Simulation summary

compound	symmetry	case	method	remark	top zone-centre optical mode [cm⁻¹]	experiment
Cu2Ga2SO3	Cm	on the lattice of Cu2In2SO3	SevenNet-0 (machine-learned potential)	without LO-TO splitting	621	-
SnHgS2	C2	-	PBEsol	without LO-TO splitting	241	-
Mn3Pd2	P4/mmm	-	r2SCAN	not the ground state; doubtful: it relaxed to a cell whose proportions differ from the given one's by over 8%; without LO-TO splitting	248	-
Ir$_4$YCa	F$\bar{4}$3m	-	PBEsol	without LO-TO splitting	227	-
Sc$_2$CsRbS$_4$	P$\bar{6}$m2	-	PBEsol	without LO-TO splitting	359	-
NS$_2$	Im$\bar{3}$	-	rVV10	without LO-TO splitting	1185	-
BaAu	R-3m	-	HSE06	without LO-TO splitting	104	-
Ga$_2$ZnMgBa	I$\bar{4}$m2	uniaxial strain ε = +2% along [110]	MACE-MPA-0 (machine-learned potential)	without LO-TO splitting	207	-
ScInS2	P63/mmc	-1.5% biaxial strain in the (0001) plane	HSE06	without LO-TO splitting	389	-
LuCu4In	F-43m	+3.6% biaxial strain in the (001) plane, other dimensions held	r2SCAN	without LO-TO splitting	239	-
ZrPSe	Immm	-	r2SCAN	without LO-TO splitting	356	-
CdNa$_2$STe	P3m1	shear strain of +1.12% between the [1$\bar{1}$00] and [0001] directions	HSE06	without LO-TO splitting	249	-
Pt2Mo-type Ni$_2$V	-	ε$_{biax}$ = -1.6% in the (001) plane	r2SCAN	without LO-TO splitting	294	-
Hg$_2$ZnMgSeTe$_3$	Pmm2	-	MACE-MPA-0 (machine-learned potential)	without LO-TO splitting	234	-
Y3Zn2CdIn6	C2/m	-	HSE06	without LO-TO splitting	186	-
AgNiC$_4$N$_4$	Cmcm	-	rVV10	without LO-TO splitting	2180	-
Be2Br3I	Cm	on the lattice of Be2Cl3I	HSE06+D3	without LO-TO splitting	605	-
SnRaLiNaSe$_4$	I$\bar{4}$	uniaxial strain ε = +3.6% along [001]	PBEsol	without LO-TO splitting	341	-
AlScN$_2$	Cm	constrained to the ScGaN$_2$ lattice	HSE06	without LO-TO splitting	714	-
Hg$_4$Se$_3$Te	R3m	ε$_{biax}$ = +2.4% in the (11$\bar{2}$0) plane	LDA	without LO-TO splitting	173	-
InNbO4	Cmcm	-	r2SCAN	without LO-TO splitting	902	InNbO4 (P2/c): highest zone-centre phonon 817 cm⁻¹ (powder, Raman spectroscopy)
CrTiAg$_2$S$_4$	P2/m	constrained to the Na$_2$TiCrS$_4$ lattice	PBEsol	without LO-TO splitting	331	-
ZnPd$_2$V	P4/mmm	-	HSE06	without LO-TO splitting	271	-
Cu$_3$V	Pm$\bar{3}$m	constrained to the VIr$_3$ lattice	optB88-vdW	without LO-TO splitting	198	-